Simulation summary

tetragonal Sc2Sr3O6 (I4/mmm, #139), +2.25% [100]/[001] shear strain by r²SCAN => average nearest-neighbor distance 2.140 angstrom, minimum first-shell coordination distance d_min of Sc 1.960 angstrom, first-shell Sc bond distance (max.) 2.073 angstrom
rutile titanium(IV) oxide by HSE03 (remark: doubtful: it includes the strain energy of another functional's geometry) => structural energy difference relative to the Pbcn form 1.42 meV per atom
Ta4AlW5 (P4/mmm), -1.2% biaxial strain in the (100) plane by r²SCAN => unit-cell edge length c 15.21 angstrom, crystallographic density Dx 16.98 g/cm^3, average nearest-neighbor distance 2.759 angstrom, minimum first-shell coordination distance d_min of Al 2.679 angstrom, first-shell Al bond distance (max.) 3.317 angstrom, lattice strain perpendicular to the (100) planes 1.222 %
rhombohedral InLaS2 (R-3m, #166) by PET-MAD-S 1.6 (machine-learned potential) => mean atomic volume 29.1 Å^3/atom
tetragonal ZnW8 (I4/mmm, #139) by vdW-DF3-opt1 => calculated E_gap 0.00 eV
Sn2GeTeSe3 (P1), P1 order with 42% unlike pairs by PBEsol => mean atomic volume 26.6 Å^3/atom
SnSi4O9 (C2) by AM05 => calculated E_gap 3.52 eV
MgSc2SiS6 (R-3) by r²SCAN => θD from elastic constants 437.9 K
Mg3Hg4Se2Te5 (R3m), +1.6% uniaxial strain along [0001], other dimensions held by PBEsol => total energy per atom referenced to zero strain 1.592 meV per atom, uniaxial tensile stress (negative in compression) 1.006 GPa
orthorhombic InS (indium(II) sulfide) (Pnnm, #58), uniaxial strain ε = +1.5% along [100] by DD-RSH-CAM => calculated E_gap 2.66 eV [measured: unstrained InS (orthorhombic, Pnnm): band gap = 2.11 eV (single crystal, 10 K, optical absorption)]
monoclinic Mo3Si5Ge (C2, #5) by r²SCAN (remark: doubtful: the gap is so narrow that the bands may be crossed or inverted) => calculated E_gap 0.12 eV
monoclinic NiIrMo (P21/m, #11) by r²SCAN => compression modulus 296 GPa